Within LDA, Ge5Si2C in P3m1 (+1.5% uniaxial strain along [11-20]) is found to have a volume per atom of 19 Å3/atom.
Within PET-MAD-S 1.6 (machine-learned potential), CuPt-ordered GaInSb2 (-2.4% biaxial strain in the (0001) plane) is found to have a volume per atom of 31 Å3/atom.
Within r²SCAN, Cd3SSeTe in P3m1 is found to have a volume per atom of 24 Å3/atom.
Within GFN1-xTB (tight binding), SnGeSi4N8 in Pm (+1% biaxial strain in the (001) plane) is found to have a volume per atom of 12 Å3/atom.
Within GFN1-xTB (tight binding), Ga2InBN4 in P3m1 is found to have a volume per atom of 12 Å3/atom.
PtHgSb in P4/nmm (at 1.5 GPa) was studied in PBE, where its volume per atom equals 21 Å3/atom.
Within PBE, beta-SrSi2 in I41/amd is found to have a volume per atom of 23 Å3/atom. Experimentally, it has a volume of 22.63 Å³/atom (diffraction).
HoCo4C in P6/mmm was studied in PBE, where its volume per atom equals 12 Å3/atom.
Within PBEsol, rutile SnO2 in P42/mnm (-2.4% biaxial strain in the (110) plane) is found to have a volume per atom of 12 Å3/atom. Experimentally, unstrained SnO2 (P42/mnm) has a volume of 11.91 Å³/atom (diffraction).
Within PBEsol, Al2Ga2SbPAs2 in Ama2 is found to have a volume per atom of 24 Å3/atom.
Within LDA, GeZn2PSb in P4mm is found to have a volume per atom of 21 Å3/atom.
Within PBEsol, Ni2CoFe in R3m is found to have a volume per atom of 11 Å3/atom.